{"formula": "TiMoWAl", "sg": "P4mm", "xc": "HSE06 hybrid DFT", "calculated band gap [eV]": 0.00}
{"formula": "post-perovskite CaPtO3", "xc": "HSE03", "calculated band gap [eV]": 2.73}
{"formula": "alpha-gallium(III) oxide", "sg": "R-3c", "case": "(10-10) in-plane biaxial strain of +3%", "lab value": "unstrained Ga2O3 (α, corundum, R-3c): band gap = 5.1 eV", "xc": "HSEsol", "calculated band gap [eV]": 3.92}
{"formula": "Nb-Os-Bi compound NbOsBi", "sg": "F-43m", "xc": "HSE12", "calculated band gap [eV]": 1.28}
{"formula": "La2IrTe (lanthanum iridium telluride)", "sg": "R-3m", "xc": "r2SCAN meta-GGA", "calculated band gap [eV]": 0.00}
{"formula": "HgZnSeTe", "sg": "I212121", "case": "at 8 GPa", "xc": "PBE0-1/3", "calculated band gap [eV]": 2.33}
{"formula": "Hf-Ag compound HfAg", "sg": "P4/nmm", "xc": "HSE06 hybrid DFT", "calculated band gap [eV]": 0.00}
{"formula": "Mg2Cd2STe3", "sg": "Cm", "xc": "GGA-PBEsol", "calculated band gap [eV]": 1.19}
{"formula": "Ta4WN5", "sg": "P-6m2", "xc": "DFT-LDA", "calculated band gap [eV]": 0.00}
{"formula": "HfZrS2Se2", "sg": "Cm", "case": "under uniaxial strain of +3% in the [010] direction, other dimensions fixed", "xc": "rev-vdW-DF2", "calculated band gap [eV]": 0.58}
{"formula": "Ag2TeCl6", "sg": "R-3", "xc": "HSE06+D3(BJ)", "calculated band gap [eV]": 3.49}
{"formula": "GaSn3C3N", "sg": "Pm", "xc": "BEEF-vdW", "calculated band gap [eV]": 0.37}
{"formula": "Hf2Zr2C (hafnium zirconium carbide)", "sg": "P4/mmm", "xc": "BEEF-vdW", "calculated band gap [eV]": 0.00}
{"formula": "Ti-Cr compound TiCr5", "sg": "C2/m", "xc": "DFT-LDA", "calculated band gap [eV]": 0.00}
{"formula": "In3Ga2Al2Sb7 (indium gallium aluminum antimonide)", "sg": "I-4m2", "xc": "HSE06 hybrid DFT", "calculated band gap [eV]": 0.78}
{"formula": "Cs2SeF2Cl4", "sg": "I4/mmm", "case": "under uniaxial strain of +0.75% in the [110] direction", "xc": "DD-RSH-CAM", "calculated band gap [eV]": 4.90}
{"formula": "CrGaS3 (chromium gallium sulfide)", "sg": "Cmc21", "xc": "HSE06 hybrid DFT", "calculated band gap [eV]": 1.99}
{"formula": "cubic perovskite strontium ferrate(IV)", "sg": "Pm-3m", "lab value": "SrFeO3 (Pm-3m): band gap = 0.0 eV (film, ellipsometry)", "xc": "TPSS", "calculated band gap [eV]": 0.00}
{"formula": "MgGeO3", "sg": "Cmcm", "case": "on the lattice of MgSiO3", "lab value": "unstrained MgGeO3 (Pbca): optical gap = 5.68 eV (polycrystal, 295 K, diffuse reflectance)", "xc": "HSE06 hybrid DFT", "calculated band gap [eV]": 6.16}
{"formula": "Li2SiF6 (lithium fluorosilicate)", "sg": "P-31m", "xc": "HSE06 hybrid DFT", "calculated band gap [eV]": 11.20}
{"formula": "ordered CaSe0.25Te0.75", "sg": "R3m", "xc": "HISS", "calculated band gap [eV]": 3.77}
{"formula": "Al5N2Sb2P", "sg": "Cm", "xc": "HISS", "calculated band gap [eV]": 0.00}
{"formula": "ordered Si0.125Ge0.875", "sg": "P3m1", "xc": "HISS+SOC", "calculated band gap [eV]": 0.88}
{"formula": "SrPdPt2O6 (strontium palladium platinum oxide)", "sg": "Cmmm", "case": "(100) in-plane biaxial strain of +3%", "xc": "HSE06 hybrid DFT", "remark": "doubtful", "calculated band gap [eV]": 1.24}